Computed values

Crystal	Symmetry	System	Method	Result	measured
TaWSe3Te	P3m1	+3% biaxial strain in the (0001) plane, other dimensions held	rVV10	frequency of the lowest Γ-point optical mode (negative values denote imaginary frequencies) 15.68 cm^-1	-
ordered Cd0.25Zn0.75S	R3m, No. 160	-	RS-DDH	calculated band gap E_g 2.9 eV	Cd0.25Zn0.75S (alloy, P63mc): band gap 3.2 eV (film, optical absorption)